Calculated properties

According to r²SCAN, GaInCu2O4 (C2/m, No. 12) (+2% strain along the [001] axis, no transverse cell relaxation) (remark: doubtful) has a hole mass (harmonic mean over directions) of 2.666 m_e. According to LDA, GaIn3Te4 (I422, No. 97) (+1% equibiaxial strain in (001)) has a volume of 29.0 Å³/atom. According to r²SCAN, MnAg7As4 (P-42m, No. 111) (at 1 gigapascals) has a net moment of 0.26 μB/atom. At the Stillinger-Weber (force field) level, HgCdSTe (R3m, No. 160) (+3% biaxial strain in (0001), no Poisson relaxation) shows a lowest optical phonon at the zone centre (negative if imaginary) of 54.80 cm⁻¹. According to GGA-PBEsol, MoReO6 (P4mm, No. 99) (under uniaxial strain of +3% in the [100] direction) has a volume of 13.6 Å³/atom. According to vdW-DF-C09, Hg2AsI (R3m, No. 160) has a volume of 30.8 Å³/atom. At the r2SCAN+D3(BJ) level, Sc2Cl3Br3 (R3) (remark: doubtful: it includes the strain energy of another functional's geometry) shows an energy of formation of -2.34 eV/atom. According to PBE+D3(BJ), Ga2TeSe (P3m1, No. 156) has a density of 5.268 g/cm³, a mean distance to the nearest neighbour of 2.517 Å, a lattice constant a of 3.934 Å and a lattice constant c of 32.55 Å. At the GGA-PBE level, WGeNi (I4mm, No. 107) shows a volume of 14.1 Å³/atom. At the GGA-PBE level, FeCa3BSi2 (C2/m, No. 12) shows a lattice constant a of 10.60 Å, a lattice constant b of 4.242 Å, a lattice constant c of 13.28 Å and a β of the conventional cell of 111.5 °. At the GGA-PBEsol level, CdMg2O3 (C2/m, No. 12) (remark: doubtful) shows a hole mass (harmonic mean over directions) of 1.732 m_e. At the BLYP level, Ir2Mn5Mo (Amm2, No. 38) (-1.6% equibiaxial strain in (010)) shows a density of states within about 0.2 eV of the Fermi level of 1.145 states/eV per atom. According to r²SCAN, Hf2SnGeO8 (Cmmm) (+1.5% biaxial strain in the (010) plane) has a calculated smallest direct gap of 2.382 eV. According to MACE-MPA-0 (machine-learned potential), Ni6Pd3PtCo2 (Pmm2, No. 25) has a lowest optical phonon at the zone centre (negative if imaginary) of 77.51 cm⁻¹. According to GW (G₀W₀@LDA), KTaO3 (Pm-3m) (+1.6% biaxial strain in the (111) plane) has a calculated band gap of 3.43 eV. In the lab, unstrained KTaO3 (perovskite, Pm-3m) shows a band gap of 3.5 eV. At the GGA-PBE level, SnSiC2 (P-4m2) (+1.6% uniaxial strain along [100]) shows a mean electron mass of 0.31 m_e. According to MACE-MPA-0 (machine-learned potential), RuAuC2O6 (R-3, No. 148) (remark: doubtful: it relaxed to a cell whose proportions differ from the given one's by over 8%) has a lowest optical phonon at the zone centre (negative if imaginary) of 31.17 cm⁻¹. At the GFN1-xTB (tight binding) level, 413 MAX phase AlTi4N3 (+1% equibiaxial strain in (0001)) shows a volume of 10.4 Å³/atom. In the lab, unstrained AlTi4N3 (P63/mmc) shows a volume of 11.33 Å³/atom (diffraction). According to PW91, TaAs2 (C2/m, No. 12) (+1.6% biaxial strain in (010), no Poisson relaxation) has an energy relative to the unstrained cell of 9.896 meV/atom and a mean in-plane stress, positive in tension of 5.180 GPa. At the GGA-PBE level, α-WO3 (P4/nmm, No. 129) (-4.5% equibiaxial strain in (110)) (remark: doubtful) shows a shortest distance from O to its first shell of neighbours of 1.762 Å. According to GGA-PBEsol, a sheet of ZrCl (+1.6% biaxial strain in its plane) has a work function of 3.81 eV. According to LDA, Cs-I has a density of states within about 0.2 eV of the Fermi level of 1.287 states/eV per atom and a mean Fermi velocity of 5.494 10⁵ m/s. According to rev-vdW-DF2, SnPbI4 (R-3m, No. 166) has a calculated smallest direct gap of 1.867 eV. According to LDA, Al4Y4Ge3Si (Amm2, No. 38) (+1% equibiaxial strain in (001)) has a volume of 19.3 Å³/atom. According to rigid-ion Morse (force field), TiSc2SiO7 (Cm, No. 8) has a volume of 12.5 Å³/atom. At the GGA-PBE level, Nb2Ni2GeSi3 (Pm) shows a volume of 14.5 Å³/atom. At the PBE+rVV10L level, B1 InN (at 3 gigapascals) shows a volume of 12.7 Å³/atom. Experimentally, InN (P63mc) at ambient pressure has a volume of 15.39 Å³/atom (diffraction). At the GGA-PBEsol level, HfPbLi2Se4 (Pmm2, No. 25) (at 2 gigapascals) shows a calculated band gap of 0.23 eV. According to LAK, ZnPbS2 (R-3m, No. 166) (at 2 gigapascals) has a volume of 21.4 Å³/atom. According to LDA, Zn4WO7 (F-43m) (-2% biaxial strain in the (111) plane) has a mean in-plane stress, positive in tension of -4.694 GPa. According to GGA-PBE, AlGa2P2As (P3m1, No. 156) has a density of 3.859 g/cm³, a mean distance to the nearest neighbour of 2.400 Å, a lattice constant a of 3.947 Å, a lattice constant c of 9.673 Å and a mean distance from the Ga site to its 4 nearest neighbours of 2.417 Å. At the GGA-PBEsol level, NbTaSb2 (Pc, No. 7) shows a lowest optical phonon at the zone centre (negative if imaginary) of 71.48 cm⁻¹.